Calculated properties

Within PBE+U, thortveitite-type Mn₂P₂O₇ is found to have an electronic permittivity of 3.10. spinel CdCr₂Se₄ was studied in DFT-PBE, where its electronic permittivity equals 12.6. Experimentally, it has an electronic permittivity of 11.3 (spinel, 80 K). NdAlO3 in R-3c was studied in DFT-PBE, where its electronic permittivity equals 4.56. Within DFT (LDA), Ba₃NiTa₂O₉ in P3̄m1 is found to have an electronic permittivity of 5.79. B2 TlBr (on the r2SCAN+rVV10 structure) was studied in r²SCAN+rVV10 with independent particles and HSE06's gap, where its electronic permittivity equals 5.77. Experiment gives it an electronic permittivity of 5.34 (290 K). Within DFT-PBEsol, paraelectric SbSI in Pnma is found to have an electronic permittivity of 11.0. As measured, SbSI (phase not stated) has an electronic permittivity of 10 (along c, 295 K). 3C-GaP (on the r2SCAN structure) was studied in r²SCAN with independent particles and HSE06's gap, where its electronic permittivity equals 8.84. Measurements on it find an electronic permittivity of 9 (cubic). rhombohedral B4C in R-3m was studied in r²SCAN0, where its electronic permittivity equals 7.04. ZnTe in F-43m was studied in r²SCAN+D3, where its electronic permittivity equals 7.83. Experimentally, it has an electronic permittivity of 7.28 (sphalerite). chalcopyrite CdSiAs₂ was studied in RPBE, where its electronic permittivity equals 14.3. When it is measured, the electronic permittivity is 11.6 (in the basal plane). Within DFT-r2SCAN, rocksalt CaO in Fm3̄m (on the r2SCAN+rVV10 structure) is found to have an electronic permittivity of 3.53. Experimentally, it has an electronic permittivity of 3.4 (rock salt). Within DFT-HSE06, corundum-type Mg₄Ta₂O₉ is found to have an electronic permittivity of 3.46. Within DFT-PBEsol, NaBa₄Sb₃O₁₂ in Im3̄m is found to have an electronic permittivity of 4.42. Within revPBE, α-KNO₃ in Pnma is found to have an electronic permittivity of 1.93. Within PBE+D3, Mg₂Si in Fm3̄m is found to have an electronic permittivity of 14.9. Experimentally, Mg2Si (Fm-3m) has an electronic permittivity of 13.3. rocksalt CoO in Fm3̄m (on the r2SCAN+U structure) was studied in DFT-HSE06 (remark: on the structure from r²SCAN+U), where its electronic permittivity equals 4.91. Experiment gives it an electronic permittivity of 5.3 (experimental column of Table I). BaNd2CuO5 in P4/mbm (on the r2SCAN+U structure) was studied in DFT-HSE06 (remark: on the structure from r²SCAN+U), where its electronic permittivity equals 4.44. Within r²SCAN0, chalcopyrite ZnGeP₂ in I4̄2d is found to have an electronic permittivity of 9.01. As measured, it has an electronic permittivity of 10.07 (chalcopyrite). rocksalt NaCl (on the r2SCAN structure) was studied in r²SCAN with independent particles and r²SCAN's gap, where its electronic permittivity equals 2.59. When it is measured, the electronic permittivity is 2.3 (NaCl type). MgGa2S4 in C2/c was studied in DFT-HSE06, where its electronic permittivity equals 4.96. Within r²SCAN0, chalcopyrite ZnSiP₂ is found to have an electronic permittivity of 8.34. In experiments on it, the electronic permittivity is 9.68 (along c, 300 K, infrared reflectivity). Within DFT-r2SCAN, Zn₂Te₃O₈ in C2/c (on the r2SCAN+D4 structure) is found to have an electronic permittivity of 4.12. Within PBE0, rocksalt EuSe in Fm3̄m is found to have an electronic permittivity of 5.87. When EuSe (Fm-3m) is measured, the electronic permittivity is 5.3 (cubic). perovskite BaZrS3 in Pnma was studied in revPBE+D3, where its electronic permittivity equals 9.51.